Computed values

We ran PBEsol on Au5 In2(001) surface [C2/c] (3.8 Å film) and found that its density of states within about 0.2 eV of the Fermi level is 0.263 states/eV per atom.
We ran r²SCAN+D3(BJ) on S2 Zr1 [P63mc] and found that its density is 3.744 g/cm³, its mean distance to the nearest neighbour is 2.563 Å and its mean distance from Zr to its 6 nearest neighbours is 2.563 Å. In experiments on S2 Zr1 (P-3m1), the density is 3.82 g/cm³ (pycnometry).
When Mg on the In site (site 2 of 5) in As3 Ga1 In5 P3 [Pm] (1 in 10) is calculated with PBEsol, the substitution energy is 0.0 eV.
When a neutral N interstitial in Pt3Se4 [R-3m] (28-atom cell, Se-rich) is calculated with rVV10, the formation energy is 3.1 eV.
When Nb on the W site in ordered W0.5Mo0.5SeTe [P-3m1] (1 in 6) is calculated with r²SCAN+rVV10, the lattice constant a is 3.430 Å, the lattice constant c is 27.24 Å, the mean distance from the doped site to its 6 nearest neighbours is 2.598 Å and the change in volume per atom is 0.365 %.
We ran HISS on Bi2 Na1 O6 Ru1(001) surface [P21/c] (16.0 Å film) (remark: not the ground state) and found that its calculated band gap is 2.1 eV.
We ran PBEsol on Au1 P1 Sr1(100) surface [I-4m2] (6.4 Å film) and found that its work function is 3.5 eV.
When Al3 B1 N2 P2(11-20) surface [P3m1] (8.2 Å film) is calculated with r²SCAN+D3(BJ)-ATM, the ionization potential is 5.0 eV.
When Au on the Pd site in Hf1 Mg1 Pd2 [P63/mmc] (1 in 16) is calculated with r2SCAN, the lattice constant a is 4.382 Å, the lattice constant c is 8.510 Å, the mean distance from the doped site to its 11 nearest neighbours is 2.849 Å and the change in volume per atom is 0.503 %.
We ran PBEsol+DMFT on Bi1 Mg1 Mn2 Pd4 [C2/m] and found that its calculated band gap is 0.0 eV.
We ran AM05 on ordered Sn0.5Si0.4Ge0.1 [Cm] (remark: doubtful: it includes the strain energy of another functional's geometry) and found that its formation energy is 0.1 eV/atom.
When a neutral Ba-site vacancy in As1 Ba1 Cu1 [P63/mmc] (24-atom cell) is calculated with r2SCAN (remark: doubtful), the density of states within about 0.4 eV of the Fermi level is 0.333 states/eV per atom.
We ran HSE06 on C1 In1 Zr3(110) surface [C2/m] (8.4 Å film) and found that its work function is 3.3 eV.
We ran HISS on K2 O5 S2 [P21/m] and found that its calculated band gap is 5.5 eV.
We ran rVV10 on a nanosheet of Pt1 S3 Se1 Sn1 [Cm] (1 layer) (remark: doubtful) and found that its ionization potential is 6.3 eV.
We ran LDA on Al3 Zr2 [Fdd2] (remark: doubtful: it includes the strain energy of another functional's geometry) and found that its formation energy is -0.5 eV/atom. In experiments on it, the formation enthalpy is -270 kJ/mol (Knudsen effusion).